Computed values

formula  symmetry  case  method  remark  result  lab value
InGaAlAs$_{3}$  P3m1  -  PBE  -  formation enthalpy -0.33 eV atom⁻¹  -
TaSiC2  P3m1  -  PBE  without LO-TO splitting  ω$_{max}$(Γ) 713 cm-1  -
WNbCo$_{4}$  F$\bar{4}$3m  -  MACE-MPA-0 (machine-learned potential)  -  VRH shear modulus G 85.69 GPa; Hill-averaged Young's modulus 229.6 GPa; C$_{11}$ 345.2 GPa; C$_{12}$ 185.6 GPa; C$_{44}$ 89.87 GPa; Poisson's ratio (Voigt–Reuss–Hill average) 0.340  -
rock-salt PbSe  Fm$\bar{3}$m  +2% biaxial strain in the (111) plane  GW (G0W0 from LDA)  -  theoretical E$_{g}$^dir 0.608 eV  unstrained PbSe (rocksalt, Fm-3m): smallest direct gap = 0.29 eV (300 K, direct)
ScGaAlN3  P3m1  -  WC  -  orientationally averaged effective hole mass (harmonic average) 0.678 m_e  -
LiCd  R-3m  -  PBEsol  -  theoretical density 5.293 g/cc; mean distance to the closest neighbouring atom 2.959 angstrom; a 3.003 angstrom; c-axis lattice parameter 14.39 angstrom; average Li-site bond length (6 nearest neighbors) 2.959 angstrom  -
hcp Ag  P63/mmc  +1.2% biaxial strain in the (10-10) plane  WC  -  DOS within ~0.2 eV of E$_{F}$ 0.289 states/eV per atom; average v$_{F}$ 13.05 10⁵ m/s  -
Hg2SSe  P63mc  -  PBEsol  -  a 4.251 angstrom; c-axis lattice parameter 13.93 angstrom; theoretical density 7.805 g/cc; mean distance to the closest neighbouring atom 2.578 angstrom  -
V$_{3}$Fe$_{3}$Ga$_{2}$C$_{2}$  P$\bar{4}$m2  -  MACE-MPA-0 (machine-learned potential)  -  formation enthalpy -0.20 eV atom⁻¹  -
CdSnSb$_{2}$  R3m  -4.5% biaxial strain in the (0001) plane  PBE  -  cell volume per atom 34.9 Å3/atom  -
MnP-type PdGe  Pnma  -  MACE-MPA-0 (machine-learned potential)  -  cell volume per atom 16.5 Å3/atom  volume = 15.75 Å³/atom (diffraction)
zinc-blende Si$_{0.5}$Ge$_{0.5}$  -  -1.2% biaxial strain in the (110) plane  Tersoff (force field)  -  lowest optical phonon frequency at Γ (imaginary shown as negative) 450.4 cm-1  -